[GGA-PBE] magnesium titanate(001) slab (C2/m, #12), 12.7 Å slab (remark: doubtful: it includes the strain energy of another functional's geometry): surface energy σ = 0.62 J/m2
[r²SCAN] TiO2-II (Pbcn), N substituting for O, 1 in 16: total magnetization of the cell = 1 Bohr magnetons, max. atomic spin moment m_s = 0.624 Bohr magnetons
[MACE-MPA-0 (machine-learned potential)] fergusonite YNbO4 (C2/c), (010) surface, 10.9 Å film: surface energy σ = 0.99 J/m2
[GLLB-SC] MgCdZn2S4 (P3m1, #156): computed minimum direct energy gap = 3.466 eV
[GGA-PBE] ordered Sc0.5In0.5N (C2/m, #12) (remark: doubtful): effective mass of electrons = 0.64 m_0
[r²SCAN] Li3In (Fm-3m), (110) surface, 7.0 Å film: work function = 3.44 eV
[GGA-PBEsol] AuPdSn2, (11-20) film, about 8 Å thick, with Ag for the outermost Sn (remark: doubtful): N(E) within ~0.2 eV of E_F = 0.383 states/eV per atom
[r²SCAN] Ga2InP2As(010) slab (Imm2, #44), 6.0 Å slab: surface energy σ = 0.88 J/m2
[GGA-PBEsol] Al2TaNbO8 (Cm, #8), neutral aluminum-site vacancy (site 1 of 2), calculated in a cell of 36 atoms (remark: doubtful): total magnetization of the cell = 3 Bohr magnetons
[GGA-PBEsol] ordered Ga0.6Al0.4As(010) slab (Cm, #8), 8.1 Å slab: computed bandgap energy = 0.99 eV; vs measured: Ga0.6Al0.4As (alloy, F-43m): band gap 1.92 eV (film, 296 K, band-edge photoluminescence peak energy, composition by AES)
[MS2] GeBi2Te4 (R3m, #160), freestanding sheet, 1 ML: computed bandgap energy = 0.47 eV; vs measured: bulk GeBi2Te4 (alloy, R-3m): band gap 0.18 eV (10 K, photon-energy-dependent ARPES)
[PBE+D3(BJ)] CuClBr (Cm), sheet, 3 layers: average nearest-neighbour interatomic distance = 2.331 Å, thickness excluding van der Waals radii = 14.40 Å, avg. interlayer spacing = 5.762 Å
[GGA-PBEsol] RuCoNiAl (F-43m), (110) surface, 8.1 Å film: N(E) within ~0.2 eV of E_F = 1.303 states/eV per atom, spin polarization around the Fermi energy = -10.13 %, max. atomic spin moment m_s = 1.409 Bohr magnetons
[GGA-PBE] CoPtNi2Si4(100) slab (P21/m, #11), 7.7 Å slab: work function = 5.15 eV
[GGA-PBEsol] Pt7PdGeSi7 (Pm, #6): N(E) within ~0.4 eV of E_F = 0.255 states/eV per atom
[GGA-PBE] MgCuAl2, slab cut parallel to the (001) plane, about 14 Å thick, with titanium in place of the outermost aluminum: magnetization M = 0.16 μB/atom